Computed values

wurtzite boron arsenide (space group P63mc), 16 GPa; DD-RSH-CAM; calculated E_g 1.63 eV; vs measured: BAs (cubic (zinc blende), F-43m) at ambient pressure: band gap 1.82 eV (single crystal, 300 K, UV-visible absorption)
MgKAsCl6 (space group P312), in the unit cell of KMgSbCl6; HSE06 hybrid DFT; calculated E_g 4.42 eV